With LDA, we obtain for trigonal TiZrPtS₆ (P3m1, #156) (at 3 GPa) a density of states N(E) averaged over approximately E_F ± 0.2 eV of 0.175 states/eV per atom. Calculations on orthorhombic Sn₄Zn₄Te₃Se₅ (Cmm2, #35) with rev-vdW-DF2 yield an average volume per atom of 28 Å3/atom. With mBEEF, we obtain for trigonal MgRhF₆ (P3̄, #147) a density of states N(E) averaged over approximately E_F ± 0.4 eV of 0.745 states/eV per atom, a spin polarisation in the vicinity of the Fermi level of -18.42 % and a highest spin moment of any atom of 0.628 μB. With r2SCAN, we obtain for monoclinic copper germanium selenide (Cm, #8) a density of states N(E) averaged over approximately E_F ± 0.4 eV of 0.385 states/eV per atom, a VRH shear modulus G of 17.63 GPa, an isotropic Young's modulus in the Voigt–Reuss–Hill (VRH) scheme of 48.49 GPa, a Poisson's ratio from the Hill-averaged bulk and shear moduli of 0.376, a longitudinal sound speed in the polycrystalline material of 3.996 km s⁻¹ and an isotropic aggregate V_S of 1.783 km s⁻¹. Experimentally, Cu2GeSe3 (Imm2) has a transverse speed of sound of 2.41 km/s (298 K, ultrasonic). Experimentally, Cu2GeSe3 (high-temperature cubic, F-43m) has a longitudinal speed of sound of 4.02 km/s (polycrystal, ultrasonic). With HSE06, we obtain for orthorhombic Ge₄SPoTe₂ (Fmm2, #42) (+1.6% biaxial strain in the (001) plane) a theoretical bandgap of 0.5 eV. With PET-OMat-S (machine-learned potential), we obtain for rhombohedral In₃Al₂P₃As₂ (R3m, #160) (at 1 GPa) an average volume per atom of 25 Å3/atom. With PET-OMAD-S (machine-learned potential), we obtain for monoclinic Sn₂Ge₇Si (Cm, #8) (remark: without LO-TO splitting) a highest Γ-point phonon frequency of 362 cm-1. With rev-vdW-DF2, we obtain for monoclinic SnZnSeTe (P2₁/m, #11) a calculated density of 5.856 g/cm³, a mean nearest-neighbour (NN) spacing of 2.642 Å, a length of lattice vector a of 4.980 Å, a lattice constant b of 4.235 Å, a c-axis lattice parameter of 10.72 Å and an angle β between the conventional lattice vectors a and c of 101.5 °. With WC, we obtain for monoclinic Pt₃AgCu₄ (P2/m, #10) (remark: doubtful: it includes the strain energy of another functional's geometry) an enthalpy of formation of -0.1 eV atom⁻¹. With vdW-DF-cx+SOC, we obtain for hexagonal U₃Ru₂NiAl₃ (P6̄2m, #189) a magnetic moment of 0.4 μB per atom. Calculations on tetragonal In₃Lu₄Ga (P4/mmm, #123) with r2SCAN yield a reflectance at 589 nm of 51.84 %, a refractive index at 589 nm of 3.200, an Im(ñ) at 589 nm of 2.989, a refractive index at 193 nm of 1.159 and an Im(ñ) at 193 nm of 2.201. Calculations on hexagonal BiTeF (P6₃mc, #186) with LDA yield an average volume per atom of 25 Å3/atom. Calculations on Nb2Al (I4/mmm) with r2SCAN yield an enthalpy of formation of -0.2 eV atom⁻¹. Calculations on MnCo7 (Fm-3m) (at 6 GPa) with PBEsol yield a length of lattice vector a of 6.863 Å, a calculated density of 9.605 g/cm³, a mean nearest-neighbour (NN) spacing of 2.426 Å, a shortest center-to-vertex distance in the Mn coordination polyhedron of 2.426 Å, a longest Mn–X distance (X = first-shell neighbor) of 2.426 Å and a (V − V_0)/V_0 of -2.642 %. With PBEsol, we obtain for RbHgTlCl6 (P312) (remark: doubtful) a m_h* (harmonic average over directions) of 3.990 m_e. With MACE-MPA-0 (machine-learned potential), we obtain for Ruddlesden–Popper bilayer strontium ruthenate (I4/mmm, #139) an average volume per atom of 14 Å3/atom. In the lab, it shows a volume of 12.96 Å³/atom (diffraction). With r2SCAN, we obtain for monoclinic Mg₂Sc₂MnS₆ (C2/m, #12) a highest spin moment of any atom of 4.411 μB. With HSE06, we obtain for tetragonal Pb₂TaO₄ (I4/mmm, #139) (remark: doubtful: it includes the strain energy of another functional's geometry) an enthalpy of formation of -1.7 eV atom⁻¹. With PBEsol, we obtain for Pb2Hg2SeTe3 (Cm) (remark: doubtful: it relaxed to a cell whose proportions differ from the given one's by over 8%) an average volume per atom of 33 Å3/atom. Calculations on C16H8Br8GaS4Se8 (C2/c) (-1% uniaxial strain along [001]) with HSE06+D3(BJ) yield a theoretical bandgap of 0.0 eV. Calculations on Ni2CuSn (Fm-3m) (-3% biaxial strain in the (111) plane) with r2SCAN yield a length of lattice vector a of 5.853 Å, a calculated density of 9.949 g/cm³, a mean nearest-neighbour (NN) spacing of 2.494 Å, a shortest center-to-vertex distance in the Sn coordination polyhedron of 2.516 Å, a longest Sn–X distance (X = first-shell neighbor) of 2.589 Å and an out-of-plane strain ε_⊥ for the (111) orientation of 2.681 %. Experimentally, unstrained Ni2CuSn (D0_3, Fm-3m) has a = 5.934 Å. Calculations on BaMoBiO6 (P312) with r2SCAN yield a density of states N(E) averaged over approximately E_F ± 0.2 eV of 0.298 states/eV per atom. Calculations on wurtzite-stannite Ag₂HgSnSe₄ (+2% uniaxial strain along [010]) with PET-OMAD-S+D3(BJ) (machine-learned potential) yield an average volume per atom of 26 Å3/atom. Experimentally, unstrained Ag2HgSnSe4 (Pmn21) has a volume of 27.13 Å³/atom (diffraction). Calculations on rhombohedral InGa₃BP₅ (R3m, #160) (-2.25% biaxial strain in the (11-20) plane) with MACE-MPA-0 (machine-learned potential) yield an average volume per atom of 20 Å3/atom.